DFT results

Task: estimate the PBEsol result for CoCuAl3 in I4mm.
Answer: volumetric mass density 5.231 g/cm3, average nearest-neighbour interatomic distance 2.492 Å, a 2.839 Å, cell parameter along the c axis 16.02 Å and average nearest-neighbor distance at the 13-coordinate Co site 2.608 Å

Task: estimate the Tersoff (force field) result for orthorhombic tridymite (SiO2) in C222_1 (ε_[100] = +1.2%, uniaxial).
Answer: ΔE vs. the undeformed cell 0.512 meV/atom and uniaxial tensile stress (negative in compression) 0.870 GPa

Q: What does PBEsol give for rock-salt ScS in Fm-3m?
A: The enthalpy of formation is -2.03 eV/atom.
When it is measured, the formation enthalpy is -413 kJ/mol, or -2.14 eV/atom (NaCl type, 298 K).

Task: estimate the r2SCAN result for AgNiTaO4 in P4_322.
Answer: magnetic moment 0.00 μ_B/atom

Task: estimate the PBEsol result for MgHgS2 in P-4m2 (-1.2% biaxial strain in the (001) plane).
Answer: a 4.064 Å, cell parameter along the c axis 5.760 Å, volumetric mass density 5.046 g/cm3, average nearest-neighbour interatomic distance 2.467 Å, shortest Mg–X distance (X in the first shell) 2.442 Å and longest Mg–neighbour distance in the first coordination sphere 2.442 Å

Q: What does BLYP give for CaZrSb2 in R-3m (on the lattice of CaZrBi2)?
A: The near-Fermi-level density of states (DOS, window half-width ≈ 0.2 eV) is 0.240 states/eV per atom and the mean Fermi velocity ⟨v_F⟩ is 4.529 10⁵ m/s.

Task: estimate the optB88-vdW result for an atomically thin sheet of HfSnS4 (in the unit cell of HfSnSe4).
Answer: valence band maximum below the vacuum level 7.03 eV

Q: What does r2SCAN give for La2Ag2ZnSn in Pc?
A: The cell volume per atom is 25.1 Å³/atom.

Q: What does PET-OMat-S (machine-learned potential) give for Ni3AgCu2Ge2 in Pmm2 (remark: without LO-TO splitting)?
A: The maximum zone-center phonon frequency (no LO-TO splitting) is 255 1/cm.

Q: What does LDA give for zinc-blende HfC in F-43m?
A: The cell volume per atom is 15.3 Å³/atom.

Q: What does r2SCAN give for GaAl2N3 in Cm (in the unit cell of InAl2N3)?
A: The calculated band-gap energy is 3.03 eV.
In experiments on GaAl2N3 (alloy, P63mc), the band gap is 4.87 eV (film, optical transmittance and reflectance).

Q: What does MACE-MPA-0 (machine-learned potential) give for SnHfO4 in Cmmm?
A: The G_VRH is 92.77 GPa and the Hill Young's modulus E_H is 238.8 GPa.

Q: What does GW (G0W0@LDA) give for Ga2AlN3 in P3m1?
A: The calculated band-gap energy is 3.68 eV.
In experiments on Ga2AlN3 (alloy, P63mc), the band gap is 4.09 eV (film, photoluminescence peak).

Task: estimate the r2SCAN result for wurtzite CdTe (relaxed from Cmc2_1).
Answer: bulk modulus K 40 GPa
Experiment gives CdTe (F-43m) a bulk modulus of 42.1 GPa.

Q: What does PBE+D3(BJ) give for AlBNP in P-6m2 (shear strain of +1.5% between the [1-100] and [11-20] directions) (remark: without LO-TO splitting)?
A: The maximum zone-center phonon frequency (no LO-TO splitting) is 1025 1/cm.

Task: estimate the PBEsol result for Al2AsSb in P-4m2 (ε_[110] = -2%, uniaxial).
Answer: lowest zone-center optical phonon frequency (negative if imaginary) 72.33 1/cm

Q: What does SevenNet-0 (machine-learned potential) give for La3Y3TaNbO14 in P1 (+1.6% biaxial strain in the (001) plane)?
A: The cell volume per atom is 14.7 Å³/atom.

Q: What does PBE give for Ni4Si3Ge in Pm (ε_biax = -1.5% in the (001) plane)?
A: The cell volume per atom is 12.4 Å³/atom.

Task: estimate the r2SCAN result for hcp Tm in P6_3/mmc.
Answer: near-Fermi-level density of states (DOS, window half-width ≈ 0.2 eV) 2.192 states/eV per atom, mean Fermi velocity ⟨v_F⟩ 1.141 10⁵ m/s, spin polarization near the Fermi level -73.87 % and largest atomic spin magnetic moment 1.383 Bohr magnetons
In experiments on it, the ordered moment is 7 μB (hexagonal, for Tm, neutron diffraction).

Task: estimate the HSE06@PBE result for CsCdClI2 in Pmmm (+1% biaxial strain in the (010) plane).
Answer: calculated min. direct gap 2.620 eV

Task: estimate the WC result for WTi2VSe8 in Cmm2 (remark: doubtful: it includes the strain energy of another functional's geometry).
Answer: enthalpy of formation -0.65 eV/atom

Q: What does PBEsol give for K2TaNbO6 in P4/mmm (remark: doubtful)?
A: The m_e* is 0.39 m0.

Task: estimate the PBEsol result for WReS4 in P-6m2.
Answer: magnetic moment 0.00 μ_B/atom

Task: estimate the r2SCAN result for SnSi5Ge6 in Pm (ε_[100] = -0.8%, uniaxial).
Answer: hole conductivity effective mass (directional harmonic mean) 0.147 m0, ΔE vs. the undeformed cell 0.690 meV/atom and uniaxial tensile stress (negative in compression) -1.151 GPa

Q: What does PBE give for Sc2GaN3 in Immm?
A: The G_VRH is 116.3 GPa and the Hill Young's modulus E_H is 291.3 GPa.

Q: What does PBE give for GeS in P63mc (at 2 GPa)?
A: The calculated band-gap energy is 0.34 eV.
When GeS (phase not stated) at ambient pressure is measured, the band gap is 1.65 eV (indirect, bulk).

Q: What does PBE give for BaSrCaMgSi2O8 in P3m1 (+3% strain along the [0001] axis, no transverse cell relaxation)?
A: The calculated band-gap energy is 4.49 eV.

Q: What does SevenNet-l3i5 (machine-learned potential) give for MgCdZn2O4 in P1 (ordered P1 structure with 60% unlike-atom pairs)?
A: The enthalpy of formation is -1.61 eV/atom.

Task: estimate the PBEsol result for SiGe3O8 in C2 (+3% uniaxial strain along [100]).
Answer: a 7.278 Å, cell length b 7.015 Å, cell parameter along the c axis 7.066 Å, volumetric mass density 3.442 g/cm3, average nearest-neighbour interatomic distance 1.700 Å and shortest O–X distance (X in the first shell) 1.628 Å

Q: What does PBEsol give for ZrNbSe2Te2 in P2/m (remark: without LO-TO splitting)?
A: The maximum zone-center phonon frequency (no LO-TO splitting) is 256 1/cm.

Q: What does PBE give for HfMoN2 in P-3m1 (ε_biax = -3% in the (0001) plane)?
A: The a is 2.873 Å, the cell parameter along the c axis is 5.885 Å, the volumetric mass density is 11.94 g/cm3, the average nearest-neighbour interatomic distance is 2.199 Å, the shortest N–X distance (X in the first shell) is 2.181 Å and the longest N–neighbour distance in the first coordination sphere is 2.254 Å.

Q: What does CHGNet 0.3.0 (machine-learned potential) give for PtNiSi2 in Pmc2_1 (ε_biax = +2.4% in the (010) plane)?
A: The cell volume per atom is 14.1 Å³/atom.